Relaxed structures from a DFT study of Sr on Ga's site in Ga2O3 (C2/m); octahedral Ga site

They can include metastable forms, forms that only their symmetry keeps from distorting, and reference structures, such as a clean host or a free molecule. Many lattices were held, and may come from another functional.

A supercell with the defect (35 Ga, 54 O and 1 Sr atoms, charge -1), relaxed in r2SCAN:
90
Lattice="0 9.1397 0 7.5287 4.5699 -5.651 -10.8849 0 -5.6579" pbc="T T T"
O -3.673 6.111 -9.911
O -3.655 9.139 -9.906
O -3.673 12.167 -9.912
Ga -2.7 4.569 -9.676
Ga -2.643 7.618 -9.633
Ga -2.643 10.66 -9.633
O -5.927 4.57 -9.086
O -5.932 7.61 -9.095
O 0.277 9.14 -9.12
O -5.93 10.67 -9.095
O 0.019 6.446 -8.923
O 0.023 11.834 -8.924
O -2.155 4.569 -7.902
O -2.272 7.646 -7.843
O -2.271 10.633 -7.844
Ga 0.712 9.139 -7.35
Ga -5.451 4.57 -7.308
Ga 0.709 6.157 -7.283
Ga -5.453 7.582 -7.321
Ga -5.454 10.699 -7.321
Ga 0.71 12.121 -7.282
O 1.69 4.57 -7.184
O -4.429 3.066 -7.033
O -4.429 6.074 -7.033
O 1.742 7.648 -6.967
O -4.529 9.141 -6.962
O 1.743 10.631 -6.967
Ga -8.707 1.53 -6.713
Ga -2.515 3.051 -6.731
Ga -8.724 4.568 -6.7
Ga 3.61 4.569 -6.706
Ga -2.515 6.087 -6.731
Ga -8.706 7.606 -6.713
Ga 3.63 7.637 -6.663
Ga -2.585 9.139 -6.673
Ga 3.63 10.64 -6.663
O -6.83 1.74 -6.11
O -6.829 7.399 -6.11
O -0.625 3.059 -5.996
O -6.791 4.569 -6.014
O 5.503 4.569 -5.983
O -0.624 6.077 -5.995
O 5.499 7.626 -5.974
O -0.625 9.139 -6.037
O 5.499 10.652 -5.974
O -9.049 9.139 -5.441
O -8.897 3.079 -5.327
O -2.703 4.569 -5.316
O -8.897 6.06 -5.327
O 3.423 6.073 -5.287
O -2.634 7.574 -5.329
O 3.457 9.14 -5.271
O -2.635 10.704 -5.329
O 3.423 12.206 -5.287
Ga -6.951 3.077 -4.629
Ga -0.832 4.569 -4.614
Ga -6.949 6.061 -4.629
Ga 5.315 6.091 -4.592
Ga -0.783 7.618 -4.632
Ga 5.343 9.14 -4.571
Ga -0.783 10.66 -4.632
Ga 5.316 12.188 -4.592
Sr -6.859 9.14 -4.437
O 1.085 4.569 -4.348
O 1.105 7.621 -4.277
O 1.105 10.656 -4.277
O -4.992 3.011 -4.243
O -4.991 6.124 -4.244
O -4.623 9.137 -4.178
Ga 2.077 3.056 -3.993
Ga -4.039 4.568 -3.985
Ga 2.077 6.082 -3.994
Ga 2.11 9.139 -3.979
Ga -3.849 1.581 -3.925
Ga -3.848 7.554 -3.925
O -1.196 3.042 -3.46
O -1.197 6.097 -3.46
O -1.184 9.139 -3.467
O 2.492 3.069 -2.226
O -3.527 4.568 -2.206
O 2.493 6.066 -2.226
O 2.588 9.137 -2.217
O -3.469 1.559 -2.132
O -3.469 7.577 -2.131
Ga -0.74 3.047 -1.678
Ga -0.74 6.091 -1.678
Ga -0.714 9.139 -1.676
O 0.261 1.535 -1.431
O 0.246 4.569 -1.404
O 0.261 7.603 -1.431

A supercell with the defect (63 Ga, 96 O and 1 Sr atoms, charge -1), relaxed in r2SCAN:
160
Lattice="0 -12.1863 0 10.8849 0 5.6579 -2.7817 -6.0931 11.3065" pbc="T T T"
O -0.314 -10.637 1.397
O -0.291 -7.613 1.394
O -0.29 -4.574 1.394
O -0.314 -1.55 1.397
Ga 0.645 -12.187 1.638
Ga 0.723 -9.135 1.679
Ga 0.714 -6.093 1.669
Ga 0.724 -3.052 1.679
O 3.601 -7.55 2.202
O 3.601 -4.637 2.202
O 3.384 -10.272 2.407
O 3.384 -1.916 2.406
O 1.19 -12.186 3.417
O 1.093 -9.121 3.474
O 1.171 -6.093 3.451
O 1.093 -3.065 3.474
Ga 4.056 -7.611 3.974
Ga 4.055 -4.577 3.973
O 5.014 -12.187 4.136
Ga 4.047 -10.586 4.056
Ga 4.047 -1.601 4.055
O 5.06 -6.093 4.291
O 5.086 -9.096 4.36
O 5.085 -3.091 4.359
Ga 0.826 -13.706 4.595
Ga 6.957 -12.186 4.598
Ga 0.826 -10.666 4.595
Ga 6.979 -9.114 4.641
Ga 0.813 -7.608 4.617
Ga 6.963 -6.093 4.62
Ga 0.812 -4.577 4.617
Ga 6.979 -3.073 4.641
O 2.701 -13.71 5.341
O 8.858 -12.186 5.313
O 2.701 -10.663 5.342
O 8.857 -9.124 5.322
O 2.715 -7.621 5.288
O 8.848 -6.093 5.312
O 2.715 -4.565 5.288
O 8.857 -3.062 5.322
O 0.648 -12.186 6.006
O 6.781 -10.679 6.019
O 0.649 -9.138 6.023
O 6.802 -7.608 6.03
O 0.66 -6.093 6.012
O 6.802 -4.579 6.03
O 0.649 -3.048 6.023
O 6.781 -1.508 6.02
Ga 2.527 -12.187 6.727
Ga 8.675 -10.661 6.705
Ga 2.531 -9.141 6.716
Ga 8.695 -7.613 6.717
Ga 2.554 -6.093 6.695
Ga 8.695 -4.573 6.717
Ga 2.531 -3.046 6.715
Ga 8.675 -1.526 6.705
O -1.693 -13.702 7.014
O 4.455 -12.186 6.997
O -1.693 -10.67 7.013
O -1.672 -7.609 7.022
O 4.458 -6.093 7.027
O -1.672 -4.577 7.022
O 4.449 -9.145 7.052
O 4.449 -3.041 7.052
Ga -0.699 -15.224 7.313
Ga 5.449 -13.706 7.329
Ga -0.693 -12.186 7.316
Ga 5.449 -10.666 7.329
Ga -0.699 -9.148 7.312
Ga 5.449 -7.619 7.319
Ga -0.667 -6.093 7.331
Ga 5.449 -4.568 7.318
O 2.178 -13.709 7.883
O 8.326 -12.186 7.866
O 2.178 -10.664 7.883
O 8.31 -9.138 7.87
O 2.201 -7.614 7.856
O 8.325 -6.093 7.869
O 2.201 -4.573 7.856
O 8.31 -3.048 7.87
O -0.269 -15.209 9.083
O 5.938 -13.699 9.096
O -0.235 -12.186 9.093
O 5.938 -10.673 9.096
O -0.269 -9.163 9.082
O 5.921 -7.605 9.091
O -0.177 -6.093 9.092
O 5.921 -4.581 9.091
Ga 8.79 -12.186 9.642
Ga 8.824 -9.146 9.633
Ga 2.648 -7.642 9.644
Ga 8.79 -6.093 9.64
Ga 2.648 -4.543 9.644
Ga 8.825 -3.04 9.633
Ga 2.665 -13.712 9.655
Ga 2.665 -10.66 9.655
O 3.683 -15.222 9.922
O 9.8 -13.695 9.935
O 3.667 -12.186 9.911
O 9.8 -10.677 9.935
O 3.683 -9.15 9.922
O 9.784 -7.608 9.947
O 3.62 -6.093 9.947
O 9.784 -4.578 9.947
Ga 5.592 -15.23 10.244
Ga 5.592 -9.143 10.245
Ga -0.589 -16.748 10.258
Ga -0.6 -13.706 10.258
Ga 5.568 -12.186 10.268
Ga -0.6 -10.667 10.258
Ga -0.588 -7.625 10.256
Ga 5.547 -6.093 10.266
O 1.288 -16.544 10.872
O 7.488 -15.211 10.938
O 1.324 -13.675 10.949
O 7.457 -12.186 10.947
O 1.323 -10.699 10.949
O 7.488 -9.161 10.938
O 1.287 -7.83 10.871
O 7.461 -6.093 10.946
O -0.949 -6.094 11.529
O -0.774 -15.184 11.645
O -0.757 -12.187 11.646
O -0.775 -9.189 11.645
O 5.467 -7.664 11.624
O 5.467 -4.522 11.623
O 5.405 -13.705 11.656
O 5.405 -10.667 11.656
Ga 7.288 -13.708 12.342
Ga 1.172 -12.187 12.326
Ga 7.289 -10.665 12.342
Ga 7.322 -7.616 12.333
Ga 7.322 -4.57 12.333
Ga 1.156 -15.172 12.354
Ga 1.155 -9.202 12.353
Sr 1.208 -6.094 12.579
O 3.105 -15.25 12.721
O 3.098 -12.186 12.671
O 3.105 -9.123 12.721
O 3.46 -6.093 12.738
Ga 4.235 -16.699 13.021
Ga 4.08 -13.708 12.984
Ga 4.08 -10.665 12.984
Ga 4.234 -7.674 13.022
O 6.915 -15.234 13.498
O 6.918 -12.186 13.501
O 6.915 -9.139 13.498
O 6.92 -6.093 13.5
O 4.601 -16.718 14.82
O 4.562 -13.699 14.762
O 4.562 -10.674 14.762
O 4.601 -7.654 14.82
Ga 7.382 -15.225 15.281
Ga 7.374 -12.186 15.282
Ga 7.381 -9.147 15.281
Ga 7.401 -6.093 15.288
O 8.378 -16.74 15.534
O 8.378 -7.632 15.534
O 8.37 -13.701 15.569
O 8.37 -10.671 15.569

A supercell with the defect (35 Ga, 54 O and 1 Sr atoms, charge -1), relaxed in HSE06:
90
Lattice="0 9.1259 0 7.529 4.563 -5.6313 -10.8985 0 -5.6559" pbc="T T T"
O -3.681 6.102 -9.898
O -3.666 9.126 -9.892
O -3.681 12.149 -9.899
Ga -2.719 4.563 -9.662
Ga -2.662 7.608 -9.62
Ga -2.662 10.644 -9.62
O -5.915 4.563 -9.065
O -5.92 7.599 -9.077
O 0.3 9.126 -9.093
O -5.919 10.654 -9.076
O 0.049 6.432 -8.899
O 0.054 11.822 -8.899
O -2.179 4.563 -7.892
O -2.288 7.633 -7.835
O -2.287 10.619 -7.836
Ga -5.449 4.564 -7.29
Ga 0.717 6.148 -7.259
Ga -5.453 7.57 -7.306
Ga 0.724 9.127 -7.327
Ga -5.454 10.684 -7.306
Ga 0.718 12.105 -7.258
O 1.687 4.564 -7.145
O -4.434 3.061 -7.019
O -4.434 6.066 -7.02
O 1.743 7.636 -6.943
O -4.536 9.127 -6.95
O 1.744 10.617 -6.942
Ga -8.718 1.53 -6.71
Ga -2.519 3.046 -6.722
Ga -8.732 4.563 -6.691
Ga 3.611 4.562 -6.688
Ga -2.519 6.079 -6.721
Ga -8.717 7.595 -6.71
Ga -2.583 9.126 -6.668
Ga 3.631 7.625 -6.65
Ga 3.631 10.625 -6.65
O -6.838 1.743 -6.113
O -6.837 7.384 -6.112
O -0.627 3.054 -5.99
O -6.796 4.563 -6.012
O 5.504 4.563 -5.973
O -0.627 6.07 -5.989
O 5.499 7.615 -5.966
O -0.625 9.126 -6.034
O 5.499 10.637 -5.966
O -9.06 9.127 -5.433
O -8.903 3.076 -5.312
O -2.7 4.562 -5.3
O -8.903 6.051 -5.312
O 3.428 6.064 -5.26
O -2.633 7.566 -5.311
O -2.633 10.684 -5.311
O 3.428 12.188 -5.26
O 3.46 9.126 -5.247
Ga -6.952 3.074 -4.618
Ga -0.829 4.563 -4.602
Ga -6.95 6.053 -4.619
Ga 5.319 6.082 -4.572
Ga -0.782 7.607 -4.619
Ga 5.345 9.126 -4.554
Ga -0.782 10.645 -4.619
Ga 5.319 12.17 -4.573
Sr -6.873 9.127 -4.451
O 1.088 4.562 -4.335
O 1.108 7.609 -4.268
O 1.108 10.641 -4.268
O -4.984 3.008 -4.245
O -4.984 6.113 -4.246
O -4.64 9.123 -4.17
Ga 2.073 3.052 -3.985
Ga -4.043 4.561 -3.984
Ga 2.073 6.073 -3.985
Ga 2.104 9.125 -3.974
Ga -3.863 1.572 -3.925
Ga -3.862 7.548 -3.925
O -1.164 9.126 -3.455
O -1.176 3.039 -3.449
O -1.177 6.087 -3.449
O 2.478 3.067 -2.221
O -3.544 4.562 -2.209
O 2.478 6.058 -2.221
O 2.572 9.125 -2.215
O -3.49 1.556 -2.136
O -3.49 7.568 -2.136
Ga -0.729 3.045 -1.671
Ga -0.729 6.083 -1.671
Ga -0.704 9.126 -1.668
O 0.261 1.534 -1.421
O 0.247 4.564 -1.391
O 0.261 7.593 -1.421

A supercell with the defect (35 Ga, 54 O and 1 Sr atoms, charge -1), relaxed in PBEsol:
90
Lattice="0 9.148 0 7.5225 4.574 -5.6366 -10.8866 0 -5.6577" pbc="T T T"
O -3.675 6.118 -9.897
O -3.656 9.148 -9.895
O -3.675 12.178 -9.897
Ga -2.708 4.574 -9.664
Ga -2.648 7.626 -9.621
Ga -2.648 10.67 -9.621
O -5.933 4.575 -9.074
O -5.941 7.618 -9.084
O 0.271 9.149 -9.103
O -5.939 10.681 -9.084
O 0.008 6.45 -8.908
O 0.015 11.849 -8.908
O -2.148 4.573 -7.894
O -2.266 7.653 -7.834
O -2.266 10.643 -7.835
Ga -5.445 4.575 -7.299
Ga 0.711 6.165 -7.272
Ga -5.451 7.59 -7.314
Ga 0.718 9.149 -7.337
Ga -5.452 10.709 -7.313
Ga 0.713 12.133 -7.271
O 1.689 4.576 -7.179
O -4.428 3.069 -7.024
O -4.429 6.082 -7.025
O 1.743 7.655 -6.955
O -4.529 9.15 -6.96
O 1.743 10.642 -6.953
Ga -8.703 1.533 -6.712
Ga -2.513 3.054 -6.727
Ga -8.718 4.574 -6.698
Ga 3.608 4.573 -6.694
Ga -2.514 6.093 -6.727
Ga -8.703 7.615 -6.711
Ga 3.631 7.643 -6.655
Ga -2.584 9.148 -6.669
Ga 3.632 10.65 -6.655
O -6.826 1.737 -6.101
O -6.825 7.412 -6.1
O -0.623 3.062 -5.985
O -6.786 4.574 -6.008
O 5.503 4.574 -5.968
O -0.622 6.083 -5.985
O 5.5 7.633 -5.959
O -0.623 9.147 -6.028
O 5.5 10.662 -5.959
O -9.048 9.15 -5.44
O -8.892 3.082 -5.325
O -2.702 4.574 -5.313
O -8.892 6.068 -5.325
O 3.422 6.08 -5.277
O -2.633 7.583 -5.323
O 3.457 9.148 -5.26
O -2.634 10.712 -5.323
O 3.422 12.218 -5.277
Ga -6.945 3.079 -4.62
Ga -0.831 4.574 -4.603
Ga -6.943 6.07 -4.62
Ga 5.314 6.098 -4.576
Ga -0.782 7.627 -4.622
Ga 5.342 9.149 -4.555
Ga -0.782 10.67 -4.622
Ga 5.314 12.2 -4.576
Sr -6.869 9.15 -4.431
O 1.088 4.573 -4.344
O 1.108 7.629 -4.267
O 1.108 10.665 -4.266
O -4.986 3.013 -4.236
O -4.984 6.128 -4.238
O -4.635 9.143 -4.182
Ga 2.075 3.059 -3.985
Ga -4.036 4.57 -3.981
Ga 2.075 6.087 -3.985
Ga 2.11 9.147 -3.97
Ga -3.852 1.575 -3.922
Ga -3.851 7.565 -3.922
O -1.201 3.046 -3.455
O -1.203 6.104 -3.455
O -1.188 9.149 -3.46
O 2.503 3.073 -2.22
O -3.512 4.572 -2.206
O 2.504 6.074 -2.22
O 2.6 9.146 -2.211
O -3.456 1.558 -2.133
O -3.456 7.586 -2.132
Ga -0.732 3.052 -1.676
Ga -0.732 6.098 -1.677
Ga -0.707 9.149 -1.673
O 0.265 1.538 -1.429
O 0.252 4.575 -1.404
O 0.265 7.612 -1.429
